DFT results

6H-ZnS (P63mc) / DFT (PBE) / formation energy from the elements -0.82 eV per atom [measured: ZnS (F-43m): formation enthalpy -206.1 kJ/mol]
NbReB4 (P-6m2) / SevenNet-l3i5 (machine-learned potential) (remark: without LO-TO splitting) / top zone-centre optical mode 956 cm-1
silver telluride (I4/mmm) / DFT-LDA (remark: doubtful: it includes the strain energy of another functional's geometry) / total energy with respect to the P21/c structure 99.83 meV atom⁻¹
cubic barium titanate, +1% uniaxial deformation along [110] / GW (G0W0 from LDA) / theoretical bandgap energy 3.08 eV [measured: unstrained BaTiO3 (Pm-3m): band gap 3.41 eV (thermal gap from high-temperature equilibrium conductivity (above 600 C), conductivity minimum vs PO2)]
gallium(II) sulfide, 2D sheet / DFT-LDA / electron affinity (EA) 3.81 eV
VSnO4 (Pnc2) / rSCAN / theoretical bandgap energy 0.22 eV
Sn3Ge4Se4Te3 (R3m) / SevenNet-0 (machine-learned potential) (remark: without LO-TO splitting) / top zone-centre optical mode 178 cm-1
Hg4ZnS2Se3 (Imm2) / Stillinger-Weber (force field) / lowest zone-center optical phonon frequency (negative if imaginary) 43.58 cm-1
Al5P3As2 (R3m) / GFN1-xTB (tight binding) / lowest zone-center optical phonon frequency (negative if imaginary) 41.19 cm-1
HfTi2VO8 (Pmmm), -3% uniaxial deformation along [001] / DFT (PBE) / theoretical bandgap energy 0.00 eV
MgAg2SiO4 (I-4) / DFT (PBEsol) / volume 12.8 Å3/atom
HfOs2 Laves phase / r2SCAN meta-GGA / volume 16.5 Å3/atom
RuTl3 (P4_2/mnm) / HSE06@PBE / theoretical minimum direct energy gap 0.720 eV
NaF2, 2D sheet / PBE+U (remark: doubtful) / DOS near E_F (about ±0.4 eV) 0.210 states/eV per atom
MgCdSnGeO6 (R3), (0001)-plane biaxial strain: +1.5% / GLLB-SC / theoretical bandgap energy 3.38 eV
Ge3Si3N8 (C2), +1.2% biaxial strain in the (010) plane / DFT (PBE) / strain energy 2.869 meV atom⁻¹ / ⟨σ_∥⟩ (tension positive) 3.732 GPa
Ge3Si (P-4m2) / PET-OMAD-S (machine-learned potential) / volume 22.0 Å3/atom
Hf2CoNi2Si4 (Imm2) / DFT (PBEsol) / DOS near E_F (about ±0.2 eV) 0.676 states/eV per atom
MgCd (Fd-3m) / DFT (PBE) (remark: without LO-TO splitting) / top zone-centre optical mode 242 cm-1
AlGaAs2 (Pmc2_1) / DFT-LDA / volume 22.3 Å3/atom
molybdenum diselenide, 2D sheet / DFT (PBE) (remark: without LO-TO splitting) / top zone-centre optical mode 344 cm-1
Pb2SbNbO6 (Amm2), (001)-plane biaxial strain: +2.4% / DFT (PBEsol) / longest Sb bond length in the first coordination shell 2.165 Å
Zn3Ge3P4F4 (Imm2) / DFT (PBE) / formation energy from the elements -0.72 eV per atom
FeZn13 (C2/m), +0.5% biaxial strain in the (001) plane / DFT (PBEsol) / DOS near E_F (about ±0.4 eV) 0.300 states/eV per atom / ⟨σ_∥⟩ (tension positive) 0.852 GPa